Simulation summary

* TbTiO3F (space group P2_1/c): DFT-r2SCAN V/N 12 Å3/atom
* TiNbO4 (space group I4_1md): r²SCAN+U highest magnetic moment on any atom 0.65 Bohr magnetons, magnetization 0.00 T, energy by which FM order is favored over the best competing order -5 meV per magnetic atom
* Mg5Ga2 (space group Ibam), wavelength: 633, thickness: 10: r²SCAN, from the optical spectrum ħω_p (Drude) 5.12 eV
* HgTl5Te2 (space group Pbam), (021) surface: DFT-r2SCAN specific surface energy 0.2 J m⁻²
* KTbZnTe3 (space group Cmcm), (130) surface: r²SCAN+rVV10 specific surface energy 0.4 J m⁻²
* AgGaTe2 (space group I-42d): r²SCAN, without spin-orbit coupling, over all directions electron effective mass 0.09 m₀
* double perovskite Sr2GdRuO6, temperature: 300, mass of: Sr, mass: 200.0: Boltzmann equation in r²SCAN, with Sr's mass set to 200 average phonon linewidth-to-frequency ratio at room temperature from the r2SCAN Boltzmann transport equation with the mass of one element modified 2.90 %, relative coherence contribution to the lattice thermal conductivity at room temperature (BTE, r2SCAN, one element's mass changed) 11.00 %, Γ_4ph/Γ_total of heat-carrying phonons at room temperature (r2SCAN, BTE, mass of one element changed) 12.0 %, mean free path above which phonons carry half of the heat at room temperature (Boltzmann transport equation, r²SCAN, altered mass for one element) 54.4 nm
* EuGd3S4 (space group R-3m): DFT-r2SCAN highest magnetic moment on any atom 7.04 Bohr magnetons, magnetization 0.00 T, magnitude of the spin polarization at the Fermi level 0.00 %, energy by which FM order is favored over the best competing order -36 meV per magnetic atom
* ZnGeO3 ilmenite: Boltzmann equation in r²SCAN+rVV10 coherence fraction κC/(κP + κC) at room temperature from r2SCAN BTE calculations 3.46 %, lattice thermal conductivity anisotropy ratio κ_max/κ_min at room temperature (BTE, r2SCAN) 1.43, minimum over directions of the lattice thermal conductivity κl at room temperature from r2SCAN Boltzmann transport 8.16 W/mK, mean relative phonon linewidth at room temperature (BTE, r2SCAN) 1.70 %, average κL at room temperature (BTE, r2SCAN) 10.49 W/mK, mean phonon thermal conductivity κph at room temperature and 20 nm grain size calculated using r2SCAN with van der Waals corrections 4.004 W/mK
* C15 GdNi2, (210) surface: DFT-r2SCAN specific surface energy 1.6 J m⁻²
* Ho2CCl2 (space group R-3m), carriers: electrons, level: amset-hse06, length: 12, thickness: 3, oxide: 0.7, gates: 2, supply: 0.6, off: -8, mobility: 88.2, mass: 0.407, states mass: 2.26: DFT-HSE06 polar optical phonon scattering rate of channel electrons 59.2 per ps
* ordered Ba0.8Ca0.2ZrO3 (space group P4/mmm): DFT-r2SCAN magnetic moment per atom 0.0 μB/atom
* Tl2SnTeSe4 (space group I4/mcm): r²SCAN+rVV10 with independent particles and HSE06's gap, where absorption reaches 1 per μm photon energy at which the absorption coefficient reaches 1 μm⁻¹ 0.73 eV
* Ba2VO4 (space group P2_1/c): r²SCAN+U lowest optical phonon frequency 55 1/cm
* Cd2ZnSe3 (space group Imm2): DFT-HSE06 computed Eg 1.7 eV; vs experiment: Cd2ZnSe3 (alloy, P63mc): band gap 1.99 eV (295 K, photoluminescence)
* Ba5Ir6O18 (space group Im-3), (110) surface: DFT-r2SCAN (remark: perhaps lowered by a distortion) specific surface energy 0.9 J m⁻²
* CsNdZnTe3 (space group Cmcm): DFT-r2SCAN bulk modulus B 19 GPa
* Cs3Cd7 (space group Cmmm): DFT-PBEsol resistivity ρ at 300 K 164 micro-ohm cm
* ZnGa2GeN4 (space group I-42m), gap: G0W0, wavelength: 532, height: 106: MPB, on r²SCAN with the gap of G0W0@r²SCAN minimum pitch between two waveguides at 532 nm 732 nm
* TlTaTeO6 (space group P312): DFT-HSE06 computed minimum direct band gap 2.49 eV
* TaSb3O8 (space group Pc): DFT-r2SCAN computed Eg 2.8 eV
* SmPdGa (space group Pnma), (201) surface: DFT-r2SCAN specific surface energy 1.2 J m⁻²
* CuVO(SeO3)2 (space group P2_1/c): r²SCAN+U shear modulus 21 GPa, elastic modulus 51 GPa
* Fe5Ge2B (space group I4/mcm), (411) surface: DFT-r2SCAN work function Φ 4.6 eV
* BaSn2O5 (space group Pbam): DFT-r2SCAN bulk modulus B 120 GPa
* Sr2Al7Ge (space group P4mm): DFT-r2SCAN enthalpy of formation -0.3 eV per atom
* Hf6C5 (space group C2/m): DFT-r2SCAN enthalpy of formation -1.1 eV per atom
* Cu2MgIn2S5 (space group C222_1), element: S: the Bethe-Salpeter equation for an X-ray absorption spectrum (on r²SCAN's bands) (remark: at one of S's 3 sites) BSE absorption cross-section at the first S K-edge peak 0.28 Mb
* NdCu3Fe4O12 (space group Im-3): r²SCAN+U phonon mean free path at 50% cumulative lattice thermal conductivity at room temperature (BTE, r2SCAN+U) 70.2 nm, r2SCAN+U BTE 4ph share of heat-carrying phonon scattering at room temperature 3.0 %
* CdBeS2 (space group Pna2_1): r²SCANh magnetic moment per atom 0.0 μB/atom
* Y2MgPd2 (space group P4/mbm): DFT-r2SCAN D_calc 6.19 g/cm^3, formation energy with respect to competing phases 2 meV/atom, cohesion energy 4.41 eV per atom, density of states at the Fermi level 0.71 per eV per atom
* Ca2AlGe3 (space group Pnma): DFT-r2SCAN magnetic moment per atom 0.0 μB/atom